compound & space group & case & lab value & theory & remark & result \\
\hline
BaHfV$_2$O$_8$ & P-3m1 & +2% isotropic strain within the (10-10) plane & - & DFT-LDA & - & energy relative to the unstrained cell 4.096 meV/atom; mean in-plane stress, positive in tension 1.989 GPa \\
Ta$_5$Pt & Cmmm & - & - & DFT (r2SCAN) & - & lowest optical phonon at the zone centre (negative if imaginary) 101.8 cm⁻¹ \\
rhombohedral BiFeO$_3$ & - & -0.5% axial strain in the [0001] direction & BiFeO3 (perovskite): saturation moment per atom = 0.01 μB (in a saturating field, 5 K, weak ferromagnetism of canted antiferromagnet, epitaxial film, SQUID magnetometry) & DFT (r2SCAN) & - & net moment 0.00 μB/atom \\
Hf3Ru2Pt & P4/mmm & - & - & PET-OMat-S (machine-learned potential) & - & shear modulus (Hill average) 63.16 GPa; Young's modulus (Hill average) 170.1 GPa; elastic constant C11 291.6 GPa; elastic constant C12 117.5 GPa; elastic constant C13 153.6 GPa; elastic constant C33 234.5 GPa \\
CaH$_2$ & Fm-3m & - & CaH2 (Pnma): volume = 11.98 Å³/atom (diffraction) & SCAN+rVV10 & - & volume 13.1 Å³/atom \\
BaLaAuGa & F-43m & - & - & PET-OMat-S (machine-learned potential) & - & energy of formation -0.51 eV/atom \\
Sc$_2$AuIn & P4/mmm & external pressure of 1 GPa & - & hybrid DFT (HSE06) & doubtful: differences from other cells or methods may come from unequal k-meshes, smearings or other settings; without LO-TO splitting & top optical phonon 246 cm-1 \\
K$_4$Pb$_2$Bi$_3$Sb & Cm & - & - & hybrid DFT (HSE06) & doubtful & calculated band gap 0.33 eV \\
Zr2SSeTe2 & P3m1 & at 1 GPa & - & DFT-LDA & - & volume 24.4 Å³/atom \\
Mg6AgSn & P4/mmm & - & - & DFT (r2SCAN) & - & phonon-limited resistivity at 300 K 8.6 μΩ cm \\
GeTa3C3Sn & Amm2 & - & - & HISS & - & volume 16.6 Å³/atom \\
Hf$_3$Al$_2$B$_4$ & R32 & -0.8% axial strain in the [1-100] direction & - & DFT (PBEsol) & - & volume 12.2 Å³/atom \\
YSbS$_3$ & P2$_1$/m & - & - & DFT (r2SCAN) & - & mean distance from Sb to its 3 nearest neighbours 2.544 Å \\
Ta$_2$RhSi$_2$ & P4/mbm & - & - & WC & - & density of states within about 0.2 eV of the Fermi level 0.595 states/eV per atom \\
HfSi$_4$C$_5$ & Cm & in the GeSi$_4$C$_5$ lattice & - & PET-OMat-S (machine-learned potential) & doubtful: a control may not isolate what it is meant to, or may not be quite as described; without LO-TO splitting & top optical phonon 934 cm-1 \\
Ca$_2$CN$_2$O & R-3m & - & - & HSE06+BSE & - & binding energy of the lowest direct exciton 1.057 eV; energy of the lowest bright exciton 4.454 eV; refractive index at 589 nm with excitons 1.919 \\
PtBiS & P2$_1$3 & - & - & DFT (PBEsol) & without LO-TO splitting & top optical phonon 263 cm-1 \\
FeSi-type PdAl & - & (001) plane strained biaxially by +2%, remaining dimensions unchanged & - & DFT (PBEsol) & - & density of states within about 0.2 eV of the Fermi level 0.274 states/eV per atom; energy relative to the unstrained cell 12.74 meV/atom; mean in-plane stress, positive in tension 6.784 GPa \\
Ga$_4$NP$_2$As & I-42m & sheared by +1.8% between the [110] and [001] axes & - & PET-OMAD-S+D3(BJ) (machine-learned potential) & - & lowest optical phonon at the zone centre (negative if imaginary) 86.90 cm⁻¹ \\
Ca$_2$ZnO$_3$ & Cc & - & - & DFT (r2SCAN) & - & energy of formation -2.50 eV/atom \\
MnGaP$_2$O$_8$ & C2 & - & - & DFT (r2SCAN) & doubtful & mean electron mass 8.91 m_e \\
KCuCl$_2$ & I-42d & (001) plane strained biaxially by +1.5%, remaining dimensions unchanged & - & DD-RSH-CAM & - & calculated smallest direct gap 5.240 eV \\
A15 V3Au & Pm-3n & - & - & DFT (r2SCAN) & without LO-TO splitting & top optical phonon 241 cm-1 \\
Mg2Si2PAs3 & C2 & - & - & DFT (r2SCAN) & - & mean distance from As to its 4 nearest neighbours 2.485 Å \\
CsNa$_2$Bi & R-3m & - & - & DFT (PBEsol) & - & energy of formation -0.37 eV/atom \\
SnB$_2$TiS$_6$ & R-3 & - & - & SevenNet-l3i5 (machine-learned potential) & - & bulk modulus 44 GPa \\
PdRh$_2$ & Immm & - & - & MACE-MPA-0 (machine-learned potential) & - & energy of formation 0.08 eV/atom \\
ZrAuCl6 & P-1 & -3% biaxial strain in the (010) plane & - & optB88-vdW & - & density of states within about 0.2 eV of the Fermi level 0.571 states/eV per atom; energy relative to the unstrained cell 9.976 meV/atom; mean in-plane stress, positive in tension -2.214 GPa \\
CaTl$_2$I$_4$ & C2/m & - & - & SevenNet-l3i5 (machine-learned potential) & - & volume 43.3 Å³/atom \\
RhPTe & P2$_1$3 & - & - & DFT (PBEsol) & - & energy of formation -0.59 eV/atom \\
Ti5Ru & P4/mmm & - & - & DFT (PBEsol) & - & density of states within about 0.2 eV of the Fermi level 1.363 states/eV per atom; shear modulus (Hill average) 61.19 GPa; Young's modulus (Hill average) 160.0 GPa; elastic constant C11 257.5 GPa; elastic constant C12 77.98 GPa; elastic constant C13 106.4 GPa \\
MgGaTlSe$_2$Te$_2$ & C2 & sheared by +1.5% between the [001] and [010] axes & - & r2SCAN+SOC & - & calculated smallest direct gap 0.805 eV \\